Simulation summary

When V$_2$Sn$_3$Se$_{10}$ in P$\bar{3}$m1 is calculated with r2SCAN+D3(BJ), the lattice constant a is 3.711 Å, the lattice constant c is 30.07 Å, the density is 5.778 g/cm³, the mean distance to the nearest neighbour is 2.631 Å, the shortest distance from V to its first shell of neighbours is 2.555 Å and the longest distance from V to its first shell of neighbours is 2.557 Å.
When Fe$_3$CoSi$_4$ in R3 ((0001) biaxial strain, ε = +3.6%) is calculated with PBEsol, the lattice constant a is 6.446 Å, the lattice constant c is 7.493 Å, the density is 6.261 g/cm³, the mean distance to the nearest neighbour is 2.294 Å, the shortest distance from Fe to its first shell of neighbours is 2.314 Å and the longest distance from Fe to its first shell of neighbours is 2.813 Å.
We ran r2SCAN on SnSi$_7$C$_2$ in Cm ((001) biaxial strain, ε = -0.8%) and found that its lattice constant a is 11.89 Å, its lattice constant b is 3.595 Å, its lattice constant c is 8.906 Å, its density is 3.359 g/cm³, its mean distance to the nearest neighbour is 2.111 Å and its shortest distance from Si to its first shell of neighbours is 1.905 Å.
When MnRuRhGe in F$\bar{4}$3m is calculated with PBEsol, the lattice constant a is 5.962 Å, the density is 10.39 g/cm³, the mean distance to the nearest neighbour is 2.581 Å, the shortest distance from Ru to its first shell of neighbours is 2.581 Å and the longest distance from Ru to its first shell of neighbours is 2.581 Å.
When orthorhombic Hf₂SSeTe₂ in Pmm2, orthorhombic (at 2 GPa) is calculated with r2SCAN, the lattice constant a is 3.775 Å, the lattice constant b is 12.11 Å, the lattice constant c is 7.285 Å, the density is 7.212 g/cm³, the mean distance to the nearest neighbour is 2.610 Å and the shortest distance from Se to its first shell of neighbours is 2.511 Å.
We ran r2SCAN on ZnMoF$_6$ in R$\bar{3}$ and found that its lattice constant a is 5.057 Å, its lattice constant c is 14.14 Å, its density is 4.379 g/cm³ and its mean distance to the nearest neighbour is 1.973 Å.
When HfIr5Al4 in P4/mmm (+0.75% uniaxial strain along [001]) is calculated with r2SCAN, the lattice constant a is 2.968 Å, the lattice constant c is 16.12 Å, the density is 14.59 g/cm³, the mean distance to the nearest neighbour is 2.611 Å, the shortest distance from Hf to its first shell of neighbours is 2.852 Å and the longest distance from Hf to its first shell of neighbours is 2.968 Å.
We ran r2SCAN on Rb$_2$CoF$_6$ in Fm$\bar{3}$m and found that its lattice constant a is 8.485 Å, its density is 3.739 g/cm³, its mean distance to the nearest neighbour is 2.109 Å, its shortest distance from Rb to its first shell of neighbours is 3.012 Å and its longest distance from Rb to its first shell of neighbours is 3.012 Å. As measured, it has a = 8.46 Å (diffraction).
We ran HSE06 on NaAlSe$_2$ in I$\bar{4}$2d (ε_[110] = -1.6%, uniaxial) and found that its lattice constant a is 6.544 Å, its lattice constant c is 9.871 Å, its density is 3.268 g/cm³, its mean distance to the nearest neighbour is 2.514 Å, its shortest distance from Na to its first shell of neighbours is 2.890 Å and its longest distance from Na to its first shell of neighbours is 2.898 Å.
When MgAl2SnO6 in P-3m1 (at 3 GPa) is calculated with HSE06+D3, the lattice constant a is 3.063 Å, the lattice constant c is 13.20 Å, the density is 4.535 g/cm³, the mean distance to the nearest neighbour is 1.864 Å, the shortest distance from Mg to its first shell of neighbours is 2.077 Å and the longest distance from Mg to its first shell of neighbours is 2.077 Å.
We ran r2SCAN on Ru$_4$Cu$_3$Ag$_2$ in Imm2 (4 GPa) and found that its lattice constant a is 3.839 Å, its lattice constant b is 8.024 Å, its lattice constant c is 7.869 Å, its density is 11.11 g/cm³, its mean distance to the nearest neighbour is 2.573 Å and its shortest distance from Ag to its first shell of neighbours is 2.550 Å.
We ran r2SCAN on Mg$_3$Ni$_2$PdGa$_3$ in P$\bar{6}$ and found that its lattice constant a is 7.177 Å, its lattice constant c is 3.013 Å, its density is 6.249 g/cm³, its mean distance to the nearest neighbour is 2.581 Å, its shortest distance from Ga to its first shell of neighbours is 2.507 Å and its longest distance from Ga to its first shell of neighbours is 3.013 Å.
When ZnIn2Se4 in R3m (+3% biaxial strain in the (0001) plane) is calculated with HSE06+D3, the lattice constant a is 4.165 Å, the lattice constant c is 37.94 Å, the density is 5.339 g/cm³, the mean distance to the nearest neighbour is 2.584 Å, the shortest distance from Se to its first shell of neighbours is 2.467 Å and the longest distance from Se to its first shell of neighbours is 2.858 Å. When unstrained ZnIn2Se4 (defect chalcopyrite, I-4) is measured, the density is 5.44 g/cm³.
We ran r2SCAN on Fe13Ga3 in Amm2 (at 2.5 GPa) and found that its lattice constant a is 8.142 Å, its lattice constant b is 5.671 Å, its lattice constant c is 8.246 Å, its density is 8.156 g/cm³, its mean distance to the nearest neighbour is 2.460 Å and its shortest distance from Fe to its first shell of neighbours is 2.449 Å.
We ran r2SCAN on lanthanum lutetium oxide (LaLuO$_3$) in P3m1 ((11$\bar{2}$0) biaxial strain, ε = +0.8%) and found that its lattice constant a is 3.781 Å, its lattice constant c is 5.996 Å, its density is 8.165 g/cm³, its mean distance to the nearest neighbour is 2.292 Å, its shortest distance from Lu to its first shell of neighbours is 2.172 Å and its longest distance from Lu to its first shell of neighbours is 2.208 Å.
When Ba3SrTa2O9 in P63/m (at 9 GPa) is calculated with HSE06, the lattice constant a is 5.964 Å, the lattice constant c is 14.84 Å, the density is 7.302 g/cm³, the mean distance to the nearest neighbour is 2.101 Å, the shortest distance from O to its first shell of neighbours is 1.874 Å and the longest distance from O to its first shell of neighbours is 2.108 Å. Experiment gives Ba3SrTa2O9 (P63/m) at ambient pressure a = 6.078, c = 15.336 Å (diffraction).
When delta-MoN in P63mc is calculated with r2SCAN, the lattice constant a is 5.746 Å, the lattice constant c is 5.646 Å, the density is 9.050 g/cm³, the mean distance to the nearest neighbour is 2.145 Å, the shortest distance from Mo to its first shell of neighbours is 2.131 Å and the longest distance from Mo to its first shell of neighbours is 2.224 Å. As measured, it has a = 5.725, c = 5.608 Å (hexagonal, superstructure cell with doubled axes). As measured, MoN (hexagonal) has a density of 9.2 g/cm³ (298 K).
When MgLa2Co2 in Cmmm (no spin) is calculated with PBEsol, the lattice constant a is 3.815 Å, the lattice constant b is 14.80 Å, the lattice constant c is 3.968 Å, the density is 6.225 g/cm³ and the mean distance to the nearest neighbour is 2.694 Å.
We ran PBEsol on InMn$_2$Rh$_3$ in P4/mmm (ε_[001] = +0.8%, uniaxial) and found that its lattice constant a is 3.042 Å, its lattice constant c is 9.290 Å, its density is 10.30 g/cm³, its mean distance to the nearest neighbour is 2.623 Å, its shortest distance from In to its first shell of neighbours is 2.760 Å and its longest distance from In to its first shell of neighbours is 3.178 Å.
We ran r2SCAN on beta′-TiCu$_4$ ((001) biaxial strain, ε = +4.5%) and found that its lattice constant a is 6.066 Å, its lattice constant c is 3.404 Å, its density is 8.010 g/cm³, its mean distance to the nearest neighbour is 2.548 Å, its shortest distance from Ti to its first shell of neighbours is 2.591 Å and its longest distance from Ti to its first shell of neighbours is 2.675 Å. Measurements on unstrained TiCu4 (α, D1a, MoNi4 type, I4/m) find a = 5.84, c = 3.62 Å.
We ran PBEsol on GaAlPAs in Pmm2 and found that its lattice constant a is 3.932 Å, its lattice constant b is 3.935 Å, its lattice constant c is 5.560 Å, its density is 3.910 g/cm³, its mean distance to the nearest neighbour is 2.394 Å and its shortest distance from Ga to its first shell of neighbours is 2.380 Å.
We ran r2SCAN on Sc$_3$Pt$_2$Ga in Immm ((010) biaxial strain, ε = -0.5%) and found that its lattice constant a is 3.535 Å, its lattice constant b is 4.349 Å, its lattice constant c is 14.60 Å, its density is 8.799 g/cm³, its mean distance to the nearest neighbour is 2.712 Å and its shortest distance from Ga to its first shell of neighbours is 2.802 Å.
We ran rVV10 on C$_8$H$_{14}$O$_4$ in P1 (2 GPa) and found that its lattice constant a is 5.483 Å, its lattice constant b is 5.739 Å, its lattice constant c is 6.388 Å, its density is 1.527 g/cm³, its mean distance to the nearest neighbour is 1.104 Å and its shortest distance from C to its first shell of neighbours is 1.094 Å.
We ran r2SCAN on BaLaAgSe3 in P21/m and found that its lattice constant a is 9.038 Å, its lattice constant b is 4.363 Å, its lattice constant c is 9.552 Å, its density is 5.637 g/cm³, its mean distance to the nearest neighbour is 2.908 Å and its β of the conventional cell is 103.7 °.
We ran r2SCAN on Mg2Cd3ZnO6 in P2/m and found that its lattice constant a is 5.595 Å, its lattice constant b is 3.188 Å, its lattice constant c is 8.008 Å, its density is 6.364 g/cm³, its mean distance to the nearest neighbour is 2.106 Å and its β of the conventional cell is 90.88 °.
When Pt$_2$AuSn$_4$ in R$\bar{3}$m ((0001) biaxial strain, ε = +1%) is calculated with r2SCAN, the lattice constant a is 4.445 Å, the lattice constant c is 27.49 Å, the density is 11.25 g/cm³, the mean distance to the nearest neighbour is 2.766 Å, the shortest distance from Sn to its first shell of neighbours is 2.715 Å and the longest distance from Sn to its first shell of neighbours is 2.956 Å.
When MnHg$_3$Se$_4$ in P$\bar{4}$3m is calculated with PBEsol, the lattice constant a is 6.043 Å, the density is 7.318 g/cm³, the mean distance to the nearest neighbour is 2.555 Å, the shortest distance from Mn to its first shell of neighbours is 2.492 Å and the longest distance from Mn to its first shell of neighbours is 2.492 Å.
We ran r2SCAN on Cu8Sn in I4/mmm and found that its lattice constant a is 7.769 Å, its lattice constant c is 3.753 Å, its density is 9.193 g/cm³ and its mean distance to the nearest neighbour is 2.506 Å.
When Co$_5$Ni$_7$ in Cmmm is calculated with r2SCAN, the lattice constant a is 4.907 Å, the lattice constant b is 14.74 Å, the lattice constant c is 3.512 Å, the density is 9.224 g/cm³ and the mean distance to the nearest neighbour is 2.444 Å.
We ran PBEsol on Co$_2$CrGaO$_6$ in R3 ((0001) biaxial strain, ε = +1.6%) and found that its lattice constant a is 4.934 Å, its lattice constant c is 12.94 Å, its density is 6.127 g/cm³, its mean distance to the nearest neighbour is 1.919 Å, its shortest distance from Cr to its first shell of neighbours is 1.942 Å and its longest distance from Cr to its first shell of neighbours is 1.969 Å.
When KRhSe$_2$ in R$\bar{3}$m (ε_[0001] = +2%, uniaxial) is calculated with HSE06, the lattice constant a is 3.814 Å, the lattice constant c is 21.93 Å, the density is 5.409 g/cm³, the mean distance to the nearest neighbour is 2.709 Å, the shortest distance from Se to its first shell of neighbours is 2.518 Å and the longest distance from Se to its first shell of neighbours is 2.518 Å.
We ran r2SCAN on TiNb$_2$Ru$_4$Al in R$\bar{3}$m and found that its lattice constant a is 4.368 Å, its lattice constant c is 21.53 Å, its density is 9.314 g/cm³ and its mean distance to the nearest neighbour is 2.669 Å.